An Al atom occupying a Mo lattice site (AlMo) (6-fold site) in B2 Mo3 [P4/mbm, no. 127] (1 in every 18 substituted) was studied in HSE06, where its N(E) within ~0.4 eV of EF equals 0.366 states/eV per atom.
ordered Mg₀.₅Zn₀.₅Ag [P4/mmm, no. 123] was studied in PBEsol, where its N(E) within ~0.4 eV of EF equals 0.253 states/eV per atom.
A (010) film of Mg2ZnSi (about 8 Å thick (on the ordered crystal's own axes), with Cd for the outermost Mg) was studied in PBEsol, where its N(E) within ~0.2 eV of EF equals 0.428 states/eV per atom.
Within mTASK, Al3PAs2 [C2] is found to have a computed largest gap near EF of 2.509 eV and a computed energy gap between occupied and unoccupied states of 2.509 eV.
A S atom occupying an As lattice site (SAs) in As1 B4 P1 Sb2 [Pmm2, no. 25] (1 in every 8 substituted) was studied in r2SCAN (remark: doubtful), where its substitution energy E_sub equals 1.23 eV.
Within r2SCAN, a Sb atom occupying a Zr lattice site (SbZr) in rock-salt zirconium(IV) carbide (1 in every 16 substituted) is found to have a length of lattice vector a of 4.712 angstrom, an average distance from the dopant site to its 6 nearest neighbors of 2.360 angstrom and a lattice volume change on a per-atom basis of 0.059 %.
The (0 1 0) face of Ge1 Ni1 V1 [Pnma, no. 62] (slab thickness = 3.6 Å) was studied in PBEsol, where its work function equals 4.55 eV.
Within LDA, the (101) surface of Ca3W2N6 [I4/mmm] (11.4 Å film) is found to have an IP of 3.96 eV.
BaAu3Si [I4mm] was studied in r²SCAN+SOC (remark: doubtful: it includes the strain energy of another functional's geometry), where its E_form equals -0.59 eV per atom.
Within PBEsol, neutral As on the N site (AsN) (next to 4 Al) in Al4 As3 Ga2 N3 [P3m1, no. 156] (supercell size: 36 atoms) is found to have a N(E) within ~0.4 eV of EF of 0.126 states/eV per atom.
PuI3 [Cmcm] was studied in rVV10, where its length of lattice vector a equals 4.265 angstrom, its b-axis lattice constant equals 14.09 angstrom and its c-axis lattice parameter equals 10.04 angstrom. When PuI3 (Cmcm) is measured, a = 4.33 Å (powder, Debye-Scherrer X-ray diffraction, on the paper's own axes).
Au4 Cr3 Pt1 [Cmmm, no. 65] was studied in PET-OMat-S (machine-learned potential) (remark: not the ground state), where its E_form equals 0.09 eV per atom.
Within PBEsol+D3, Ag6AsPO8 [R3] (remark: doubtful: it includes the strain energy of another functional's geometry) is found to have a ΔE_mix vs. R3c Ag₃PO₄ and R3c Ag₃AsO₄ of 1.981 meV/atom.
The (100) surface of Pd3Cu7 [C2/m] (6.4 Å film) was studied in PBEsol (remark: doubtful), where its N(E) within ~0.2 eV of EF equals 0.342 states/eV per atom.
Within r2SCAN, an As atom occupying a S lattice site (AsS) (site 6 of 7) in a sheet of ordered HfS₁.₄Se₀.₆ (1 in every 14 substituted) (remark: doubtful) is found to have a total magnetization of the cell of 0.333 Bohr magnetons and a highest spin magnetic moment among all atomic sites of 0.070 Bohr magnetons.
A neutral Al vacancy (VAl) in Al1 Ca3 Mg2 [Cmmm, no. 65] (36-atom cell, μi = μi(pure element)) was studied in r²SCAN+D3(BJ)-ATM (remark: doubtful), where its defect formation enthalpy ΔHf equals 0.81 eV.
Within HSE06, Cu2 La2 O5 [C2/m, no. 12] is found to have a computed band gap of 0.00 eV.
Within PET-OMat-S (machine-learned potential), the (101̄1) face of Co1 Ir4 [R3̄m, no. 166] (slab thickness = 9.3 Å) is found to have a γ_surf of 2.70 J m⁻².
The (100) surface of HfPd5Cu2 [I4/mmm] (6.0 Å film) was studied in PBEsol, where its N(E) within ~0.2 eV of EF equals 0.494 states/eV per atom.
The (1 1 0) face of Ag1 In1 La1 Mg1 [F4̄3m, no. 216] (slab thickness = 7.7 Å) was studied in r²SCAN+SOC, where its γ_surf equals 0.83 J m⁻².
Within r2SCAN, the (112̄0) face of Ba2 Cd1 O2 S2 Zn1 [P3m1, no. 156] (slab thickness = 8.2 Å) is found to have an IP of 4.56 eV.
Within HSE06, the (0 1 0) face of Ba1 Cd2 Cs2 Te4 [C2/m, no. 12] (slab thickness = 9.4 Å) is found to have a computed band gap of 1.78 eV.
Within MS2, Cr1 Mn1 O6 Ti1 [P312, no. 149] (remark: not the ground state; doubtful: it includes the strain energy of another functional's geometry) is found to have a ΔE_mix vs. P3̄1m TiMn₂O₆ and P3̄1m TiCr₂O₆ of 9.672 meV/atom.
Within HSE06, an Ag atom occupying a Zn lattice site (AgZn) (next to 4 Pt and 4 Zn) in Pt1 Zn2 Zr1 [F4̄3m, no. 216] (1 in every 16 substituted) is found to have a N(E) within ~0.4 eV of EF of 0.370 states/eV per atom.